Formula  Space group  Case  Method  Result  lab value
Al2AsP  P3m1  (11-20)-oriented surface, 9.8 Å film  DFT (PBE)  ionization energy 5.68 eV  -
Ga2PAs  P3m1  (11-20) surface, 7.8 Å film  HSE06@PBE  calculated E_gap 2.17 eV  bulk Ga2PAs (alloy, F-43m): band gap 2.0 eV (300 K)